DFT results

[PBEsol] PZT 50/50 (Pb2ZrTiO6) (space group P21/c, No. 14) (remark: without LO-TO splitting): top optical phonon = 791 cm⁻¹
[LDA] Ge2SeTe (space group P4/mmm, No. 123), at 2 GPa (remark: without LO-TO splitting): top optical phonon = 116 cm⁻¹
[MACE-MPA-0 (machine-learned potential)] SnGeSe4 (space group Cmmm, No. 65) (remark: doubtful: it relaxed to a cell whose proportions differ from the given one's by over 8%; without LO-TO splitting): top optical phonon = 161 cm⁻¹
[SevenNet-l3i5 (machine-learned potential)] ZrW2VSi4 (space group Pm, No. 6) (remark: without LO-TO splitting): top optical phonon = 448 cm⁻¹
[r2SCAN] tetragonal CsO2 (space group I4/mmm), +2% biaxial strain in the (001) plane (remark: without LO-TO splitting): top optical phonon = 1208 cm⁻¹ [experimental value: unstrained CsO2 (I4/mmm): highest zone-centre phonon 1137 cm⁻¹ (300 K, Raman)]
[SevenNet-l3i5 (machine-learned potential)] SnCd2Se2Te (space group P-3m1) (remark: without LO-TO splitting): top optical phonon = 146 cm⁻¹
[MACE-MPA-0 (machine-learned potential)] Ge3ZrSn2O9 (space group Cmmm) (remark: without LO-TO splitting): top optical phonon = 798 cm⁻¹
[MACE-MPA-0 (machine-learned potential)] KPbAs (space group P63/mmc, No. 194) (remark: without LO-TO splitting): top optical phonon = 111 cm⁻¹
[PET-OMAD-S (machine-learned potential)] hexagonal zinc(II) sulfide, +2.4% uniaxial strain along [11-20], other dimensions held (remark: without LO-TO splitting): top optical phonon = 329 cm⁻¹ [experimental value: unstrained ZnS (F-43m): highest zone-centre phonon 277 cm⁻¹ (Raman scattering at room temperature)]
[PET-OMAD-S+D3(BJ) (machine-learned potential)] Mg3BiPAs2 (space group P-6m2, No. 187), at 2 GPa (remark: without LO-TO splitting): top optical phonon = 447 cm⁻¹
[LDA] diindium tritelluride (In2Te3), 2D form, on the lattice of Sb2Te3 (remark: without LO-TO splitting): top optical phonon = 154 cm⁻¹
[GFN1-xTB (tight binding)] PtS2 (space group P-3m1), +0.8% biaxial strain in the (0001) plane (remark: without LO-TO splitting): top optical phonon = 266 cm⁻¹ [experimental value: PtS2 (P-3m1): highest zone-centre phonon 343 cm⁻¹ (film, Raman)]
[GFN1-xTB (tight binding)] SnSi4C5 (space group R3m), at 12 GPa (remark: without LO-TO splitting): top optical phonon = 946 cm⁻¹
[PBE] CdZnO2 (space group R3m), -1.5% biaxial strain in the (10-10) plane (remark: without LO-TO splitting): top optical phonon = 519 cm⁻¹
[r2SCAN] Al4P3Sb (space group Cm, No. 8), on the lattice of Ga4P3Sb (remark: without LO-TO splitting): top optical phonon = 445 cm⁻¹
[PET-MAD-S 1.6 (machine-learned potential)] LaB2 (space group P6/mmm, No. 191), +3% biaxial strain in the (11-20) plane, other dimensions held (remark: without LO-TO splitting): top optical phonon = 545 cm⁻¹